First-principles data

SnCd2S4 in I-4 was studied in r²SCAN+rVV10, where its shortest Sn–S distance equals 2.41 Å and its shortest Cd–S distance equals 2.54 Å.

Al2Au2Nd in P4/nmm was studied in r2SCAN, where its enthalpy of formation equals -0.82 eV atom⁻¹.

Within r²SCAN+U+rVV10, MnRb2BrCl5 in I4mm is found to have a largest sphere-integrated spin magnetic moment of 3.22 Bohr magnetons.

Within r2SCAN, Al9Ag2Y3 in Immm is found to have an average Y Bader charge of 1.53 e, an average Ag Bader charge of -1.81 e and an average Al Bader charge of -0.11 e.

Ca3N2 in Pbcn was studied in r2SCAN, where its principal EFG component V_zz at the N site equals 1.75 ×10²¹ V/m², its asymmetry parameter of the electric field gradient at N equals 0.18, its N quadrupolar coupling magnitude equals 0.865 MHz and its highest pure quadrupole resonance frequency of nitrogen equals 0.687 MHz.

Within r2SCAN, Al5Sr5Sb in P-6m2 is found to have a plasmonic quality factor −ε_1/ε_2 at 633 nm of 0.10, an α_s (opaque sample) of 47 %, a daylight transmittance of a 10 nm film of 28 %, a hyperbolic spectral bandwidth Δ(ħω) of 0.00 eV and a mean interband ε″ (800–2500 nm) of 26.

Within r2SCAN, Ti2TcRu in Fm-3m is found to have a reflectance dip wavelength of 460 nm and a minimum reflectance of the dip of 59 %.

PdCoSe4 in P2/m was studied in r²SCAN+rVV10, where its shortest Co–Se distance equals 2.36 Å and its shortest Pd–Se distance equals 2.49 Å.

Within r2SCAN, Er3NiAl3Ge2 in P-62m is found to have a σ_abs/V for a small spherical nanoparticle in water at λ = 400–700 nm of 11 μm²/μm³ and a σ_abs/V for a small spherical nanoparticle in water at λ = 700–1350 nm of 4.2 μm²/μm³.

MoLa2N3 in Immm was studied in r2SCAN, where its Fermi-level DOS projected onto La 5d orbitals (per eV per La atom) equals 0.36, its Fermi-level DOS projected onto La 4f orbitals (per eV per La atom) equals 0.077, its Fermi-level DOS projected onto Mo 4d orbitals (per eV per Mo atom) equals 1.17 and its Fermi-level DOS projected onto N 2p orbitals (per eV per N atom) equals 0.18.

RuV3Nb2 in R-3m was studied in r2SCAN, where its ε_2 at 3 eV excluding the intraband (Drude) term equals 22 and its ε_2 at 5 eV excluding the intraband (Drude) term equals 13.

HgCdS4C4N4 in I-4 was studied in r²SCAN + SOC, where its valence-band spin splitting equals 7 meV and its spin splitting of the conduction band equals 0.00 meV.

Within r2SCAN, AlIrRh2 in I4/mmm is found to have a DOS(E_F) of 0.46 per eV per atom.

UI2F in R3m was studied in r²SCAN+rVV10 shifted to the HSE06 gap, where its theoretical absorption onset energy minus bandgap equals 0.27 eV, its direct absorption onset at α = 10 μm⁻¹ equals 2.42 eV, its linear absorption coefficient (direct transitions, 589 nm) equals 0.57 per μm and its photovoltaic efficiency limit of a 0.5 μm film from direct optical transitions equals 16.8 %.

Y2CeN3 in P-3m1 was studied in r2SCAN, where its ε_2 at 3 eV excluding the intraband (Drude) term equals 5.6 and its ε_2 at 5 eV excluding the intraband (Drude) term equals 4.1.

Al2Zn6Ba in P4/mmm was studied in r2SCAN, where its σ_abs/V for a small spherical nanoparticle in water at λ = 400–700 nm equals 9.4 μm²/μm³ and its σ_abs/V for a small spherical nanoparticle in water at λ = 700–1350 nm equals 3.4 μm²/μm³.

Within r²SCAN+U, FrK2CrO4 in I-42m is found to have a cell volume per atom of 20.2 Å³ per atom.

Within r2SCAN, AgTi2N in Pmmn is found to have an enthalpy of formation of -1.06 eV atom⁻¹.

Within HSE06, RaMnSbF in P4/nmm is found to have a theoretical smallest direct gap of 1.63 eV and a theoretical E_g (with SOC) of 1.51 eV.

Within r²SCAN shifted to the HSE06 gap + SOC, AuBiO2 in P63/mmc is found to have a theoretical absorption onset energy minus bandgap of 1.22 eV, a direct absorption onset at α = 10 μm⁻¹ of 2.86 eV, a linear absorption coefficient (direct transitions, 589 nm) of 0.00 per μm and a photovoltaic efficiency limit of a 0.5 μm film from direct optical transitions of 6.4 %.

Bi2Au2Sr in I4/mmm was studied in r²SCAN+rVV10, where its mean interband ε″ (800–2500 nm) equals 16.

W3CeRb2O12 in R-3m was studied in r2SCAN, where its theoretical direct band gap with SOC equals 2.04 eV.

Mo2Sc5C7 in Cmmm was studied in r2SCAN, where its shear modulus equals 101 GPa, its tensile modulus equals 255 GPa, its Poisson's coefficient ν equals 0.26, its crystal density equals 4.73 g/cm³, its bulk modulus of elasticity equals 174 GPa and its universal elastic anisotropy (A_U) equals 0.67.

Measurements on Mo3TlTe3 (P63/m) find a volume of 25.20 Å³/atom (diffraction). Mo3TlTe3 in P63/m was studied in r²SCAN+rVV10, where its cell volume per atom equals 25.8 Å³ per atom.